DFT results

Compound, Symmetry, System, Functional, Result, experimental value
monoclinic benzene (C₆H₆), -, at 3 GPa, rVV10, atomic volume 7.8 Å3/atom, "C6H6 (P21/c) at ambient pressure: volume = 9.30 Å³/atom (298 K, diffraction)"
monoclinic HgAlGaSe₂Te₂, "C2, monoclinic", -, PBEsol, formation energy -0.43 eV atom⁻¹, -
monoclinic BaAs₃, "P2₁/c, monoclinic", on the lattice of BaP3, revPBE0, threshold energy for strong absorption (10 per micrometer) 2.486 eV; spectral reflectance at 589 nm 33.50 %; n(589 nm) 3.748; extinction coefficient κ (λ = 589 nm) 0.002; n(193 nm) 2.310; extinction coefficient κ (λ = 193 nm) 2.346, -
orthorhombic ordered Ga₀.₇₅Al₀.₂₅Sb, "Amm2, orthorhombic", -, r2SCAN, atomic volume 29.0 Å3/atom, -